Calculated properties

formula & space group & system & experiment & functional & V/N [Å3/atom] \\
\hline
Mn-Cu-Ga compound Mn6Cu2Ga & I4/mmm, #139 & - & - & DFT-r2SCAN & 14 \\
Mg3V2O5 & R-3m & - & - & r²SCAN+U & 10 \\
magnesium gallium nitride (Mg3Ga2N4) & P4_2/n, #86 & - & - & DFT-r2SCAN & 12 \\
Hf-Co-Bi compound HfCo2Bi & P3, #143 & - & - & r²SCAN+rVV10 & 17 \\
bismuth aluminum oxide (BiAlO3) & Cm, #8 & - & - & r²SCAN+rVV10 & 12 \\
lithium oxide (Li7O2) & P-3m1, #164 & - & - & DFT-r2SCAN & 14 \\
Ti2SiS5 & P-1, #2 & - & - & r²SCAN+rVV10 & 18 \\
gallium monoxide (GaO) & Pbca, #61 & spin polarisation off & - & r²SCAN+U & 14 \\
strontium metaniobate (SrNb2O6) & Amm2, #38 & - & SrNb2O6 (P21/c): volume = 13.18 Å³/atom (diffraction) & DFT-r2SCAN & 14 \\
platinum gallium aluminum oxide (PtGaAlO5) & Cc, #9 & - & - & DFT-r2SCAN & 10 \\
Sr2CoTeSe5 & I-4m2, #119 & - & - & DFT-r2SCAN & 26 \\
yttrium phosphate (YPO4) & P-62m, #189 & - & YPO4 (I41/amd): volume = 11.87 Å³/atom (diffraction) & DFT-r2SCAN & 13 \\